1. Al3CuNi2 (space group P3m1): DFT-r2SCAN cell volume per atom 12.8 Å³ per atom
2. n-decane (C10H22), at 1 gigapascals: r2SCAN+D3(BJ) cell volume per atom 6.7 Å³ per atom [experimental value: C10H22 (P-1) at ambient pressure: volume 7.93 Å³/atom (150 K, diffraction)]
3. C12H10N2Te2 (space group P1): HSE06+D3 cell volume per atom 12.2 Å³ per atom
4. ordered Hf0.5Zr0.5SnS4 (space group C2/m), -2.4% (001) biaxial strain: SevenNet-l3i5 (machine-learned potential) cell volume per atom 23.4 Å³ per atom
5. ReCoS4 (space group Cmmm): PET-OMat-S (machine-learned potential) cell volume per atom 17.0 Å³ per atom
6. CdPb4S4Te (space group I4/m), uniaxial strain ε = -0.5% along [100]: DFT-HSE06 cell volume per atom 27.1 Å³ per atom
7. ordered Zr1.5Ti1.5CN2 (space group Pmm2), uniaxial strain ε = -2.4% along [010]: DFT-r2SCAN cell volume per atom 11.0 Å³ per atom
8. magnesium acetylide (space group P4_2/mnm): rev-vdW-DF2 cell volume per atom 12.7 Å³ per atom
9. ordered AuNbSe0.5S2.5 (space group Cm): SevenNet-0 (machine-learned potential) cell volume per atom 19.0 Å³ per atom
10. Sc4Fe (space group I4/m): PET-OMat-S (machine-learned potential) cell volume per atom 21.1 Å³ per atom
11. Co2NiSi2 (space group P3m1): MACE-MPA-0 (machine-learned potential) cell volume per atom 12.9 Å³ per atom
12. CdMg2GeS4 (space group Cm), +2% (001) biaxial strain: vdW-DF-C09 cell volume per atom 19.5 Å³ per atom
13. MgLaPd (space group P-62m): DFT-PBEsol cell volume per atom 23.1 Å³ per atom
14. Mg2FePtO6 (space group R-3): DFT-PBEsol (remark: doubtful) cell volume per atom 9.9 Å³ per atom
15. alpha-selenium(IV) oxide, uniaxial strain ε = -1.2% along [100]: rev-vdW-DF2 cell volume per atom 14.7 Å³ per atom [experimental value: unstrained SeO2 (P42/mbc): volume 14.75 Å³/atom (286 K, diffraction)]
16. SnPb2SrTe4 (space group P4/mmm): DFT-PBEsol cell volume per atom 33.7 Å³ per atom
17. nickel digermanide (space group C2/m), uniaxial strain ε = -1.5% along [100]: PET-OMat-S (machine-learned potential) cell volume per atom 15.4 Å³ per atom
18. PuRh2Si2 (space group I4/mmm): DFT-r2SCAN (remark: not the ground state) cell volume per atom 16.5 Å³ per atom
19. B4P3As (space group I-42m), uniaxial strain ε = -1% along [001]: DFT-PBEsol cell volume per atom 12.0 Å³ per atom
20. ordered Ga0.875Al0.125As0.25Sb0.75 (space group Pm), +2.4% (001) biaxial strain: DFT (LDA) cell volume per atom 27.1 Å³ per atom
21. Hf2CBi (space group P6_3/mmc): optPBE-vdW cell volume per atom 18.5 Å³ per atom
22. In2Ga2P3Sb (space group Cm): MACE-MPA-0 (machine-learned potential) cell volume per atom 26.0 Å³ per atom
23. CuSr2F6 (space group Cmce), uniaxial strain ε = +1% along [100]: DFT-PBEsol cell volume per atom 14.9 Å³ per atom [experimental value: unstrained CuSr2F6 (Cmce): volume 14.88 Å³/atom (diffraction)]
24. W3TaS2Se6 (space group P-6m2): GFN1-xTB (tight binding) cell volume per atom 18.3 Å³ per atom
25. AgYTe2 (space group P-3m1): DFT-PBEsol cell volume per atom 27.2 Å³ per atom
26. chalcopyrite AIS (space group I-42d): DFT-r2SCAN cell volume per atom 24.6 Å³ per atom [experimental value: volume 24.16 Å³/atom (diffraction)]
27. Al2NiSc (space group Cmcm), uniaxial strain ε = +1.2% along [100]: DFT-r2SCAN cell volume per atom 15.8 Å³ per atom
28. AuAgSn4 (space group I-4m2): SevenNet-l3i5 (machine-learned potential) cell volume per atom 25.3 Å³ per atom
29. Ir2Ti2Lu (space group I4/mmm): DFT-r2SCAN cell volume per atom 18.8 Å³ per atom
30. Sc2ZrTaN4 (space group P2/m): DFT-r2SCAN cell volume per atom 11.3 Å³ per atom
31. AgSr5 (space group P4/mmm), -1% (100) biaxial strain: HISS cell volume per atom 47.7 Å³ per atom
32. Hf2TiS5Se (space group Cm): PET-OMat-S+D3(BJ) (machine-learned potential) cell volume per atom 20.9 Å³ per atom